{"compound": "Ca2MgPt4Ge3", "space_group": "No. 115", "system": "(110) biaxial strain, ε = -2%", "method": "PBEsol", "density of states within about 0.2 eV of the Fermi level [states/eV per atom]": 0.499, "mean in-plane stress, positive in tension [GPa]": -0.528}
{"compound": "CaCe3Se4", "space_group": "Cmmm", "method": "r2SCAN", "density of states within about 0.2 eV of the Fermi level [states/eV per atom]": 0.975, "spin polarisation near the Fermi level [%]": 59.99, "largest spin moment on one atom [μB]": 1.253}
{"compound": "FeB", "space_group": "No. 63", "system": "+1.5% [010] uniaxial strain, lateral dimensions fixed", "expt.": "unstrained FeB (Pnma): ordered moment = 1.1 μB (for Fe, 4 K, magnetisation)", "method": "TPSS", "density of states within about 0.2 eV of the Fermi level [states/eV per atom]": 0.686, "mean Fermi velocity [10⁵ m/s]": 3.094, "spin polarisation near the Fermi level [%]": -43.96, "largest spin moment on one atom [μB]": 1.565}
{"compound": "Ti4Ga2GeC", "space_group": "No. 164", "method": "PBEsol", "density of states within about 0.2 eV of the Fermi level [states/eV per atom]": 0.691}
{"compound": "V3Zn", "space_group": "No. 221", "system": "with the lattice vectors of V3Ag", "method": "LAK", "density of states within about 0.2 eV of the Fermi level [states/eV per atom]": 0.752, "mean Fermi velocity [10⁵ m/s]": 3.339, "spin polarisation near the Fermi level [%]": -13.54, "largest spin moment on one atom [μB]": 0.605}
{"compound": "Al3As2Se", "space_group": "P-3m1", "method": "PBEsol", "density of states within about 0.2 eV of the Fermi level [states/eV per atom]": 0.166}
{"compound": "Hf4Ir", "space_group": "No. 72", "method": "vdW-DF-cx", "density of states within about 0.2 eV of the Fermi level [states/eV per atom]": 1.162}
{"compound": "Ti5Mn4Cu", "space_group": "P4/mmm", "method": "vdW-DF-cx", "density of states within about 0.2 eV of the Fermi level [states/eV per atom]": 1.043}